DFT results

crystal, space group, system, functional, remark, result, observed
LaScO3, "P3m1, #156", -, WC, -, calculated minimum vertical band gap 3.790 eV, LaScO3 (Pnma): band gap = 6.0 eV (onset of optical conductivity)
TiSn3S3Se5, P3m1, -0.5% biaxial strain in the (0001) plane, PBE+D3(BJ), doubtful: the gap is so narrow that the bands may be inverted, hole effective mass (harmonic mean over directions) 0.311 mₑ, -
MgZnO2, "R3m, #160", -, r2SCAN meta-GGA, -, calculated minimum vertical band gap 2.195 eV, "MgZnO2 (alloy, P63mc): band gap = 4.5 eV (film)"
TiHfSi, "P63/mmc, #194", -1.2% biaxial strain in the (0001) plane, DFT-LDA, -, calculated band-gap energy 0.00 eV, -
diamond-cubic Ge, Fd-3m, -, GFN1-xTB (tight binding), -, Voigt–Reuss–Hill shear modulus 32.76 GPa; Hill-averaged Young's modulus 84.93 GPa; elastic constant C11 103.9 GPa; elastic constant C12 52.20 GPa; elastic constant C44 38.41 GPa; isotropic Poisson ratio (VRH) 0.296, "shear modulus = 55 GPa (polycrystal, 298 K), Young's modulus = 131.6 GPa (isotropic aggregate from single-crystal data), C11 = 129 GPa (cubic, single crystal, 298 K), C12 = 48.26 GPa (diamond, single crystal, 298 K, adiabatic), C44 = 67.1 GPa (diamond structure), Poisson's ratio = 0.28"
Zr3InN4, "Pm-3m, #221", -, SevenNet-0 (machine-learned potential), -, atomic volume 12.4 Å^3/atom, -
YScB2O6, R-3, +2% biaxial strain in the (0001) plane, PET-OMat-S (machine-learned potential), -, strain-induced change in total energy 7.713 meV/atom; mean biaxial stress (tension positive) 5.491 GPa, -
InGa2As3, "Imm2, #44", at 1.5 GPa, r2SCAN meta-GGA, -, atomic volume 24.0 Å^3/atom, -
HfZrCu6B, "P4mm, #99", -, SevenNet-0 (machine-learned potential), -, Voigt–Reuss–Hill shear modulus 33.13 GPa; Hill-averaged Young's modulus 91.97 GPa; elastic constant C11 169.2 GPa; elastic constant C12 112.0 GPa; elastic constant C13 120.6 GPa; elastic constant C33 194.6 GPa, -
ZrSiO4, "Imm2, #44", +3.6% shear strain between [100] and [001], PET-OMat-S (machine-learned potential), -, strain-induced change in total energy 1.612 meV/atom; shearing stress (τ) 0.612 GPa, -
WTi3Si4, "Pm, #6", "+1% uniaxial strain along [100], other dimensions held", PET-OMat-S (machine-learned potential), -, strain-induced change in total energy 1.556 meV/atom; uniaxial stress (tension positive) 3.327 GPa, -
BePr3PS4, "P-43m, #215", -, PET-OMat-S (machine-learned potential), -, bulk modulus B 68 GPa, -
Ca2Bi2Se5, P-3m1, -, HSE06 hybrid DFT, -, calculated band-gap energy 1.38 eV, -
rhombohedral CsGeI3, -, "+1% biaxial strain in the (11-20) plane, other dimensions held", GGA-PBEsol, -, softest optical mode frequency at q = 0 (negative if unstable) 18.75 cm^-1, -
Li3SnC2, "Imm2, #44", -, r2SCAN+D3(BJ), -, calculated band-gap energy 0.40 eV, -
PtCu6, R-3m, -1% biaxial strain in the (0001) plane, GFN1-xTB (tight binding), -, atomic volume 14.4 Å^3/atom, -